Simulation summary

According to PBE+D3(BJ), WS2 (space group P63/mmc) ([11-20] axis strained uniaxially by +1%) has a lowest zone-centre optic mode frequency (negative when imaginary) of 28.68 1/cm, a one-third of the trace of the high-frequency dielectric tensor of 11.67 and a direction-averaged n(0) of 3.417. In the lab, unstrained WS2 (3R, R3m) shows an electronic permittivity of 6.8 (along c, from reflectance at 0.83 um, at liquid-nitrogen temperature). In the lab, unstrained WS2 (layered, uniaxial, P63/mmc) shows a refractive index of 2.44 (at 1550 nm, along c, spectroscopic ellipsometry). At the GGA-PBE level, EuGe2-type BaSi2 (-4.5% biaxial strain in (0001), no Poisson relaxation) shows a lowest zone-centre optic mode frequency (negative when imaginary) of 147.3 1/cm. According to GGA-PBEsol, InMnBr3 (space group R3m) (remark: not the ground state) has a lowest zone-centre optic mode frequency (negative when imaginary) of 20.49 1/cm. According to r²SCAN, InBr (space group Cmcm) has a lowest zone-centre optic mode frequency (negative when imaginary) of 19.15 1/cm. At the MACE-MPA-0 (machine-learned potential) level, L10 PtZn (space group P4/mmm) (-1.2% biaxial strain in the (001) plane) shows a lowest zone-centre optic mode frequency (negative when imaginary) of 136.0 1/cm. At the MACE-MPA-0 (machine-learned potential) level, PdCo3GeSi (space group Pmma) shows a lowest zone-centre optic mode frequency (negative when imaginary) of -67.18 1/cm. According to GGA-PBEsol, GaAlN2 (space group P3m1) (+2% biaxial strain in the (0001) plane, other dimensions held) has a lowest zone-centre optic mode frequency (negative when imaginary) of 184.2 1/cm. According to GGA-PBE, LiInO2 (space group I41/amd) (-1.2% (001) biaxial strain) has a lowest zone-centre optic mode frequency (negative when imaginary) of 123.3 1/cm, a one-third of the trace of the high-frequency dielectric tensor of 4.350, a direction-averaged n(0) of 2.086 and a birefringence (n_e − n_o) of 0.008. At the r²SCAN level, a sheet of H2CdO2 (+2% biaxial strain in its plane) shows a lowest zone-centre optic mode frequency (negative when imaginary) of 220.5 1/cm. According to SevenNet-0+D3(BJ) (machine-learned potential), Ca2SrSnF8 (space group P4mm) has a lowest zone-centre optic mode frequency (negative when imaginary) of -115.1 1/cm. According to GGA-PBE, rhombohedral LaAlO3 (space group R-3c) has a lowest zone-centre optic mode frequency (negative when imaginary) of 27.15 1/cm, a one-third of the trace of the high-frequency dielectric tensor of 4.704, a direction-averaged n(0) of 2.169 and a birefringence (n_e − n_o) of -0.021. Experiment gives it an electronic permittivity of 4.51 (perovskite, single crystal, FTIR reflectivity with factorized TO-LO fit) and a refractive index of 2 (single crystal, at 611 nm). According to MACE-MPA-0 (machine-learned potential), ZrNb3Si4 (space group Pmm2) has a lowest zone-centre optic mode frequency (negative when imaginary) of -61.65 1/cm. According to GGA-PBE, NiSi2 (space group Fm-3m) ([001] axis strained uniaxially by -3%) has a lowest zone-centre optic mode frequency (negative when imaginary) of 297.8 1/cm. According to DFT-LDA, Sn2GeSe6 (space group P-31m) has a lowest zone-centre optic mode frequency (negative when imaginary) of 48.40 1/cm. According to GGA-PBE, a two-dimensional crystal of SnZnTe2 (in-plane ε_xx = ε_yy = +1.5%) has a lowest zone-centre optic mode frequency (negative when imaginary) of 23.01 1/cm. According to PET-OMat-S (machine-learned potential), Ti4S5TeSe2 (space group Cm) has a lowest zone-centre optic mode frequency (negative when imaginary) of 74.76 1/cm. At the PET-OMAD-S (machine-learned potential) level, HfSi2C3 (space group Imm2) shows a lowest zone-centre optic mode frequency (negative when imaginary) of 98.17 1/cm. At the DFT-LDA level, MgO (space group Fm-3m) (+3% biaxial strain in the (111) plane) shows a lowest zone-centre optic mode frequency (negative when imaginary) of 360.2 1/cm, a one-third of the trace of the high-frequency dielectric tensor of 3.249, a direction-averaged n(0) of 1.803 and a birefringence (n_e − n_o) of -0.017. Experimentally, unstrained MgO (Fm-3m) has an electronic permittivity of 3.01. Experimentally, unstrained MgO (periclase, Fm-3m) has a refractive index of 1.74 (visible light). At the PET-MAD-S 1.6 (machine-learned potential) level, SnGe5N8 (space group Pm) shows a lowest zone-centre optic mode frequency (negative when imaginary) of 83.95 1/cm. According to bond-order (force field), ZnTe (space group F-43m) (+3% (001) biaxial strain) has a lowest zone-centre optic mode frequency (negative when imaginary) of 230.6 1/cm. According to GFN1-xTB (tight binding), HfSi5N8 (space group Pm) has a lowest zone-centre optic mode frequency (negative when imaginary) of 51.60 1/cm. According to WC, ScYN2 (space group P4/mmm) has a lowest zone-centre optic mode frequency (negative when imaginary) of -129.9 1/cm. According to SevenNet-0 (machine-learned potential), Sc4YN5 (space group Immm) has a lowest zone-centre optic mode frequency (negative when imaginary) of 141.3 1/cm. According to rigid-ion Morse (force field), Sr2TiSnO6 (space group I4/m) ([100] axis strained uniaxially by +0.8%) (remark: doubtful: this method may have relaxed the cell to another structure than the given one) has a lowest zone-centre optic mode frequency (negative when imaginary) of 22.28 1/cm.